Mo5B2P (I4/mcm): calculated and measured properties

### Debye temperature
| source | value | notes |
|---|---|---|
| PBEsol | 550.8 K | calculated |
| r2SCAN | 551 K | calculated |
| PET-OMat-S (machine-learned potential) | 508.9 K | calculated |
| lab | 501 K | tetragonal Cr5B3 type, ceramic, calorimetric, heat capacity |

### Lattice constant c
| source | value | notes |
|---|---|---|
| r2SCAN | 11.08 Å | calculated |
| lab | 11.07 Å | tetragonal Cr5B3-type (T2 phase), 300 K, powder XRD |

### Lattice constant a
| source | value | notes |
|---|---|---|
| r2SCAN | 5.969 Å | calculated |
| lab | 5.973 Å | tetragonal Cr5B3 type, 300 K, powder XRD |